Simulation summary

At the TASK level, wurtzite indium monophosphide (space group P6_3mc) shows a theoretical energy difference ΔEg between the smallest direct and fundamental band gaps in TASK of 0.00 eV. According to r2SCAN+U with independent particles and HSE06's gap, at long wavelengths, tetragonal GaCrTeO6 (space group P4_2nm) (gap: HSE06, wavelength: 589, thickness: 500) has an index of refraction n(λ → ∞) at the independent-particle level of 2.02 and a Δn(ω→0) in the IPA of 0.122. At the r2SCAN+rVV10 level, cubic In4Sb3As (space group P-43m) shows a density ρ of 5.66 g/cm3, an energy relative to competing phases of 15 meV per atom and a cohesive energy of 2.98 eV/atom. According to HSE06 hybrid DFT, orthorhombic AgCdGaTe3 (space group C222_1) has a theoretical smallest direct gap of 1.22 eV, a density ρ of 5.76 g/cm3 and an energy relative to competing phases of 8 meV per atom. According to the Bethe-Salpeter equation for an X-ray absorption spectrum (on r2SCAN's bands), monoclinic Sr5Ti2N6 (space group C2/c) (remark: at one of N's 3 sites) has a Bethe–Salpeter N 1s photoabsorption cross section at the lowest-energy peak of 1.97 Mb. According to HSE06 hybrid DFT, alpha′-digallium trisulfide (space group Cc) has a theoretical VBM–CBM gap of 3.0 eV. Measurements on it find a band gap of 3.05 eV (monoclinic, single crystal, 300 K, thermoreflectance). At the r2SCAN meta-GGA level, the (001) triclinic Al11O15N surface (space group P1) shows a γ_surf of 1.6 J m⁻². According to r2SCAN meta-GGA, the (010) triclinic FeGe3 surface (space group P-1) has a workfunction of 4.6 eV. At the r2SCAN meta-GGA level, tetragonal Ti2Co3Sn2 (space group P-4m2) (remark: the magnetic order is undecided) shows a magnetic moment per atom of 0.3 μ_B/atom. At the r2SCAN meta-GGA level, MnPd2 (space group Pnma) shows a site magnetic moment (max.) of 4.16 Bohr magnetons, a magnetisation μ0M of 0.00 T, a modulus of the electron spin polarization P(EF) of 0.00 % and a lowest energy among non-FM spin configurations, referenced to FM of -87 meV per magnetic atom. When MnPd2 (Pnma) is measured, the ordered moment is 4 μB (orthorhombic, powder, for Mn, sample with 32 at% Mn, neutron diffraction). At the r2SCAN meta-GGA level, trigonal AgZnGa (space group P3m1) shows a B0 of 85 GPa. According to r2SCAN+rVV10, the (001) monoclinic HgIn2Te2 surface (space group P2_1/m) has a γ_surf of 0.4 J m⁻². According to r2SCAN meta-GGA, CdI2-type palladium ditelluride has a transport spin polarisation Pt (negative for minority spin) of 0.00 %, a smallest principal plasma frequency of 5.26 eV, a plasma frequency maximized over polarization directions of 5.76 eV, a resistivity–MFP product of 13.5 10⁻¹⁶ Ω m², a ρλ along the best axis of 12.9 10⁻¹⁶ Ω m² and a resistivity–mean free path product along the least favorable axis of 14.8 10⁻¹⁶ Ω m². At the r2SCAN meta-GGA level, the (100) orthorhombic Sc2Cu3Al5 surface (space group Cmc2_1) shows a workfunction of 4.4 eV. At the r2SCAN meta-GGA level, A15 Mo3Ir shows a ΔHf of -0.1 eV/atom. At the HSE06 hybrid DFT level, MgCd3Se4 (space group P-43m) shows a mean atomic volume of 28 Å3/atom. According to r2SCAN meta-GGA, Tb2Fe3Al (space group P21) (remark: 4f moments left out) has a site magnetic moment (max.) of 2.66 Bohr magnetons, a magnetisation μ0M of 0.00 T, a modulus of the electron spin polarization P(EF) of 0.00 % and a lowest energy among non-FM spin configurations, referenced to FM of -24 meV per magnetic atom. At the phonons alone in r2SCAN, at 300 K level, monoclinic Pr6Ni2N (space group P2_1/c) shows a r2SCAN electron mean free path at 300 K, including any spin-orbit correction of 1.6 nm and a ρph(300 K) of 250.07 μΩ·cm. At the r2SCAN+rVV10 level, monoclinic magnesium tetraphosphide (space group P2_1/c) shows a magnetic moment per atom of 0.0 μ_B/atom. At the phonons alone in r2SCAN, at 300 K level, YScS2 (space group R-3m) shows a r2SCAN electron mean free path at 300 K, including any spin-orbit correction of 3.3 nm and a phonon contribution to the electrical resistivity at 300 K at the r2SCAN level, with any spin-orbit coupling (SOC) correction included of 30.61 μΩ·cm. According to r2SCAN+rVV10, trigonal SnH6S2Cl6 (space group P321) has a density ρ of 2.49 g/cm3, an energy relative to competing phases of -29 meV per atom and a cohesive energy of 2.76 eV/atom. At the Boltzmann equation in r2SCAN+rVV10, with Hg's mass set to 65.4 level, tetragonal Ag2HgGeTe4 (space group I-4) (temperature: 300, mass of: Hg, mass: 65.4) shows an average lattice thermal conductivity at 300 K (BTE, r2SCAN) with the atomic mass of one element changed of 0.53 W m⁻¹ K⁻¹, a largest eigenvalue of κ_lat (r2SCAN, phonon BTE, T = 300 K, one element's mass altered) of 0.55 W m⁻¹ K⁻¹, a lattice thermal conductivity along the least conductive direction at 300 K (BTE, r2SCAN, one element's atomic mass modified) of 0.48 W m⁻¹ K⁻¹, a lattice thermal conductivity anisotropy κ_max/κ_min at 300 K with one element's mass changed (BTE, r2SCAN) of 1.14, an isotopically pure average lattice thermal conductivity at 300 K (r2SCAN, BTE, one element's mass changed) of 0.53 W m⁻¹ K⁻¹ and a mean phonon Γ/ω at 300 K (r2SCAN BTE, atomic mass of one species altered) of 7.57 %. At the HSE06 hybrid DFT level, Mg2HfO4 (space group C2/m) shows a theoretical smallest direct gap of 5.49 eV and a bandgap calculated with spin–orbit coupling (SOC) of 5.48 eV. At the HSE06 hybrid DFT level, tetragonal BaAg2SiS4 (space group I-42m) shows a smallest HSE06 direct gap between the first and second conduction bands near the band edge (up to 5 eV) of 1.53 eV.